Calculated properties

ordered CdS0.25Se0.25Te0.5 (Pm, No. 6) (at 1.5 GPa) was studied in HSE, where its calculated lowest direct band-gap energy E_dir equals 1.028 eV.
ordered Al0.5In0.5N (Cm, No. 8) (+1.5% biaxial strain in the (001) plane) was studied in vdW-DF2, where its calculated lowest direct band-gap energy E_dir equals 1.457 eV. In experiments on Al0.5In0.5N (alloy, wurtzite, P63mc), the optical gap is 2.56 eV (film, sputtered on sapphire, degenerate n-type 10^20-10^21 cm-3, Burstein-Moss shifted).
Within HSE06@PBE, YNbO4 (P-4m2) (at 3 GPa) is found to have a calculated lowest direct band-gap energy E_dir of 4.263 eV. Measurements on YNbO4 (C2/c) at ambient pressure find an optical gap of 4.4 eV (luminescence excitation spectrum).
ordered Na0.5Li0.5AgIn2S4 (C2, No. 5) (+4.5% biaxial strain in the (001) plane, other dimensions held) was studied in PBEsol+D3(BJ), where its calculated lowest direct band-gap energy E_dir equals 0.930 eV.
MgZnO2 (P-6m2) (-1.5% biaxial strain in the (10-10) plane, other dimensions held) was studied in WC, where its calculated lowest direct band-gap energy E_dir equals 2.123 eV. In the lab, MgZnO2 (alloy, P63mc) shows a band gap of 4.5 eV (film).
Within r²SCAN, ordered Rb0.5Na0.5LiO (Pmn21, No. 31) (+2.4% uniaxial strain along [001], other dimensions held) is found to have a calculated lowest direct band-gap energy E_dir of 2.033 eV.
Within HSE, ordered SnS1.75Se0.25 (P3m1, No. 156) is found to have a calculated lowest direct band-gap energy E_dir of 1.821 eV.
CuLiBr2 (P-4m2, No. 115) was studied in r2SCAN+D3(BJ), where its calculated lowest direct band-gap energy E_dir equals 2.204 eV.
Within HSE06@PBE, CdCsClI2 (Pmmm, No. 47) is found to have a calculated lowest direct band-gap energy E_dir of 2.573 eV.
Within HSE06@PBE, ordered Ga0.75Al0.25P (Amm2, No. 38) (at 3 GPa) is found to have a calculated lowest direct band-gap energy E_dir of 2.229 eV.
Within GLLB-SC, ZnPbTe2 (P3m1, No. 156) is found to have a calculated lowest direct band-gap energy E_dir of 1.307 eV.
forsterite (Mg2SiO4) (+0.75% uniaxial strain along [100]) was studied in HSE06@PBE, where its calculated lowest direct band-gap energy E_dir equals 6.712 eV. Experiment gives unstrained Mg2SiO4 (forsterite, Pnma) a band gap of 8.7 eV (300 K, normal-incidence specular reflectance).
Within r²SCAN, rock-salt NaF is found to have a calculated lowest direct band-gap energy E_dir of 7.219 eV. When NaF (Fm-3m) is measured, the band gap is 11.5 eV (approximate value).
Sc3YIn4N8 (P3m1, No. 156) (-3% biaxial strain in the (11-20) plane) was studied in HSE, where its calculated lowest direct band-gap energy E_dir equals 1.736 eV.
NbBiC2 (P63mc, No. 186) was studied in HSE06+D3(BJ)-ATM, where its calculated lowest direct band-gap energy E_dir equals 1.448 eV.
Within GGA-PBEsol, nitratine (NaNO3) (R-3c, No. 167) (+1% uniaxial strain along [11-20], other dimensions held) is found to have a calculated lowest direct band-gap energy E_dir of 3.270 eV.
BiBaLi (P-62m, No. 189) (+1% uniaxial strain along [0001]) was studied in HSE06@PBE, where its calculated lowest direct band-gap energy E_dir equals 1.081 eV.
alpha-MgCl2 (+3% biaxial strain in the (0001) plane, other dimensions held) was studied in GW (G₀W₀@PBE), where its calculated lowest direct band-gap energy E_dir equals 7.789 eV. In the lab, unstrained MgCl2 (R-3m) shows a band gap of 9.2 eV.
TaLaBa2O6 (C2/m, No. 12) was studied in GGA-PBE, where its calculated lowest direct band-gap energy E_dir equals 3.706 eV.
Within PBE0@PBE, GaBNP (P3m1, No. 156) (at 5 GPa) is found to have a calculated lowest direct band-gap energy E_dir of 2.055 eV.
Within HSE, ScLaO3 (R-3c, No. 167) (on the lattice of LaLuO3) is found to have a calculated lowest direct band-gap energy E_dir of 5.468 eV. Experiment gives unstrained ScLaO3 (Pnma) a band gap of 6.0 eV (onset of optical conductivity).
ordered Si0.5Sn0.25Ge0.25 (P-4m2, No. 115) was studied in r²SCAN, where its calculated lowest direct band-gap energy E_dir equals 0.478 eV.
Within HSE06@PBE, ordered Mg0.5Zn0.5Te (P-4m2, No. 115) (+3% biaxial strain in the (001) plane, other dimensions held) is found to have a calculated lowest direct band-gap energy E_dir of 2.122 eV.
HgBr2 (P42/nmc) (-2% biaxial strain in the (001) plane) was studied in HSE06@PBE, where its calculated lowest direct band-gap energy E_dir equals 2.436 eV. In the lab, unstrained HgBr2 (Cmc21) shows a band gap of 3.6 eV (diffuse reflectance).